DFT results

formula & symmetry & system & functional & remark & calculated bandgap energy [eV] & measured \\
\hline
monoclinic Ge$_3$C & C2/m & - & DFT (PBEsol) & - & 0.00 & - \\
monoclinic ordered MoSe$_{1.25}$S$_{0.75}$ & Cm & - & HSE06@PBE & - & 1.33 & - \\
tetragonal OsMnSr$_2$O$_6$ & P4/mmm & - & DFT (PBE) & - & 0.00 & - \\
Si & Ia-3 & at 4.5 GPa & LDA (VWN) & - & 0.00 & Si (BC8, Ia-3) at ambient pressure: band gap 0.03 eV (direct) \\
tetragonal ordered Ba$_2$AlTa$_{0.5}$Nb$_{0.5}$O$_6$ & I4/mmm & - & DFT (PBE) & doubtful & 0.68 & - \\
orthorhombic SnHfO$_4$ & Cmmm & biaxially strained by +2% in the (001) plane & WC & - & 1.89 & - \\
cubic potassium hexabromoselenate & Fm-3m & - & HSE06@PBE & - & 2.40 & - \\
beta-strontium disilicide & - & biaxially strained by +3% in the (110) plane & DFT (PBEsol) & - & 0.00 & unstrained SrSi2 (P4132): band gap 0.04 eV (infrared optical conductivity) \\